First-principles data

potassium tin telluride K2SnTe3 in P-1 / r2SCAN+rVV10 / volume per atom 38 Å3/atom; vs experimental value: K2SnTe3 (Cmce): volume 36.01 Å³/atom (170 K, diffraction)
Na4Sc3InSi8O24 in P2 / r2SCAN / volume per atom 11 Å3/atom
dihafnium sulfide (Hf2S) in C2/m / r2SCAN / volume per atom 21 Å3/atom
gold thorium nitride AuThN in P4/nmm / r2SCAN / volume per atom 20 Å3/atom
La5N4F in Immm / r2SCAN / volume per atom 18 Å3/atom
TaNi2 in Fd-3m, no spin / r2SCAN / volume per atom 13 Å3/atom; vs experimental value: TaNi2 (I4/mmm): volume 13.11 Å³/atom (diffraction)
scandium bismuth selenide Sc3Bi2Se in P63/mmc / r2SCAN+rVV10 / volume per atom 25 Å3/atom
manganese aluminum silicide MnAl2Si in P21/c / r2SCAN+rVV10 / volume per atom 15 Å3/atom
SrZnB2O5 in P-1 / r2SCAN / volume per atom 12 Å3/atom
GeSiSe3 in P21/c / vdW-DF3-opt2 / volume per atom 25 Å3/atom
intermetallic Er2CuGa in P4/mmm / r2SCAN / volume per atom 21 Å3/atom
GdMg2Sn in P4/mmm / r2SCAN / volume per atom 24 Å3/atom